{"compound": "L12 PdCu3", "space_group": "Pm-3m", "method": "rSCAN", "remark": "doubtful: it includes the strain energy of another functional's geometry", "formation energy [eV per atom]": -0.1}
{"compound": "MnI₂ (manganese iodide)", "space_group": "No. 12", "method": "PET-OMat-S (machine-learned potential)", "remark": "doubtful: it includes the strain energy of another functional's geometry", "formation energy [eV per atom]": -0.6, "observed": "MnI2 (P-3m1): formation enthalpy -243 kJ/mol (298 K)"}
{"compound": "HfCo2Cu", "space_group": "P3m1", "method": "MACE-MPA-0 (machine-learned potential)", "formation energy [eV per atom]": 0.3}
{"compound": "TaN", "space_group": "P63mc", "method": "r²SCAN", "formation energy [eV per atom]": -0.9, "observed": "TaN (B35 type, P6/mmm): formation enthalpy -59 kcal/mol (298 K)"}
{"compound": "2H-gallium antimonide", "method": "GGA-PBE", "formation energy [eV per atom]": -0.1, "observed": "GaSb (F-43m): formation enthalpy -41.9 kJ/mol"}
{"compound": "Sc₂Ru₃Cu₃C₂", "space_group": "No. 47", "method": "PET-MAD-S 1.6 (machine-learned potential)", "formation energy [eV per atom]": -0.1}
{"compound": "ordered Ta₀.₅Nb₀.₅Co₂", "space_group": "No. 216", "method": "GGA-PBEsol", "formation energy [eV per atom]": -0.2}
{"compound": "ScYAl₂As₄", "space_group": "No. 139", "method": "GGA-PBEsol", "formation energy [eV per atom]": -0.7}
{"compound": "SrMgHfTiO₆", "space_group": "No. 25", "method": "SevenNet-0+D3(BJ) (machine-learned potential)", "formation energy [eV per atom]": -3.1}
{"compound": "ordered In₀.₅Al₀.₅N", "space_group": "No. 8", "method": "GGA-PBE", "remark": "doubtful: it includes the strain energy of another functional's geometry", "formation energy [eV per atom]": -0.6}
{"compound": "InGaAl₃N₅", "space_group": "No. 160", "method": "MACE-MPA-0 (machine-learned potential)", "formation energy [eV per atom]": -0.9}
{"compound": "SrAg₂Si₂", "space_group": "No. 139", "method": "GGA-PBEsol", "formation energy [eV per atom]": -0.4}
{"compound": "Nb₂CN", "space_group": "No. 74", "method": "r²SCAN", "formation energy [eV per atom]": -1.0}
{"compound": "HfVSi₂", "space_group": "No. 65", "method": "PET-OMat-S (machine-learned potential)", "formation energy [eV per atom]": -0.3}
{"compound": "SrGaSn", "space_group": "P63/mmc", "method": "MACE-MPA-0 (machine-learned potential)", "formation energy [eV per atom]": -0.6}
{"compound": "ZrSi₂ (zirconium disilicide)", "space_group": "No. 70", "method": "r²SCAN", "formation energy [eV per atom]": -0.5, "observed": "ZrSi2 (Cmcm): formation enthalpy -159 kJ/mol (298 K)"}